When β-hafnium molybdate ((001)-plane biaxial strain: +2%) is calculated with r2SCAN, the calculated smallest direct gap is 3.367 eV. When CdPb₄STe₄ (R3m) is calculated with HSE03, the calculated smallest direct gap is 0.902 eV. When Pb₂S₃SeZn₂ (Pm) is calculated with r2SCAN+rVV10, the calculated smallest direct gap is 2.225 eV. When RbBaAs (P63/mmc) (on the lattice of KBaAs) is calculated with HSE06, the calculated smallest direct gap is 1.456 eV. We ran HSE06 on CdPb2HgS3Se (Pm) and found that its calculated smallest direct gap is 2.279 eV. When Na3TeF (Pm-3m) (at 6 GPa) is calculated with GW (G0W0 from LDA), the calculated smallest direct gap is 4.904 eV. We ran HSE06 on monoclinic Cu₂S₃Si (+1.8% [010]/[100] shear strain) and found that its calculated smallest direct gap is 2.514 eV, its energy relative to the unstrained cell is 0.688 meV/atom and its shear stress is 0.693 GPa. Experiment gives unstrained Cu2S3Si (Cc) a band gap of 2.56 eV (powder). We ran HSE06 on CdSe₂Te₂Zn₃ (Pm) ((010)-plane biaxial strain: -2.4%) and found that its calculated smallest direct gap is 1.520 eV, its energy relative to the unstrained cell is 9.573 meV/atom and its mean in-plane stress, positive in tension is -2.341 GPa. We ran HSE06 on GaGeAs (R-3m) and found that its calculated smallest direct gap is 0.716 eV. When BaP₃ (C2/m) is calculated with AM05, the calculated smallest direct gap is 0.612 eV. We ran GW (G0W0 from r2SCAN) on magnesium metastannate (R32) and found that its calculated smallest direct gap is 4.644 eV. When AsB₅N₃P (Imm2) (under 2 GPa) is calculated with mBJ, the calculated smallest direct gap is 1.207 eV. We ran HSE06 on CsKRb₂S₂ (P4̄m2) (uniaxial strain ∥ [100]: +1.2%) and found that its calculated smallest direct gap is 2.914 eV. We ran DD-RSH-CAM+SOC on NO₂SrV (Ima2) and found that its calculated smallest direct gap is 3.680 eV. We ran PBEsol on PbSnTe₂ (R3m) (+2.4% [11̄00] uniaxial strain, lateral dimensions fixed) and found that its calculated smallest direct gap is 0.894 eV. We ran evGW0@r2SCAN on ordered Sn₀.₅Ge₀.₂₅Si₀.₂₅ (R3m) and found that its calculated smallest direct gap is 0.632 eV. When Bi₂NaO₆Ta (R3) is calculated with HSE06, the calculated smallest direct gap is 4.375 eV. We ran HSE06+D3 on BFTe (Amm2) and found that its calculated smallest direct gap is 2.576 eV. When CdO₂Se₂Sr₂Zn (Cm) is calculated with r2SCAN+D3(BJ), the calculated smallest direct gap is 2.196 eV. We ran QSGW on Al₂MgSe₄ (I4̄2m) (+3% (001) biaxial strain, out-of-plane dimension fixed) and found that its calculated smallest direct gap is 3.917 eV. When iodyl fluoride (Cc) (+3% (010) biaxial strain, out-of-plane dimension fixed) is calculated with DD-r2SCANH, the calculated smallest direct gap is 4.593 eV. When SrCa2Se3 (P-3m1) is calculated with M11, the calculated smallest direct gap is 8.388 eV. When Cs₂H₅KOZr (I4mm) is calculated with evGW0@PBEsol, the calculated smallest direct gap is 5.263 eV. We ran LDA on Cd4TaNbN6 (C2) and found that its calculated smallest direct gap is 0.874 eV. We ran TASK on AlGa₂N₄Sc (I4̄) and found that its calculated smallest direct gap is 4.416 eV. When As₄HfPt₄Ti₂ (I4̄2m) is calculated with PBE0-1/3+SOC, the calculated smallest direct gap is 2.377 eV. When Al3B2As5 (Imm2) (+3% biaxial strain in the (100) plane, other dimensions held) is calculated with PBE0, the calculated smallest direct gap is 2.211 eV. We ran MN12-SX on As₂Be₂KLi (P3̄m1) and found that its calculated smallest direct gap is 1.996 eV. When Li2GeSe2Te (Imm2) (+3% biaxial strain in the (001) plane) is calculated with AM05, the calculated smallest direct gap is 0.931 eV. We ran GW (G0W0 from PBEsol) on BiP₃ (R3) and found that its calculated smallest direct gap is 0.988 eV. When AlCu₂GaSe₄ (I4̄2m) is calculated with B1WC, the calculated smallest direct gap is 1.365 eV. When S₃SeTe₂Zn₆ (P3m1) is calculated with GW (G0W0 from r2SCAN), the calculated smallest direct gap is 1.432 eV.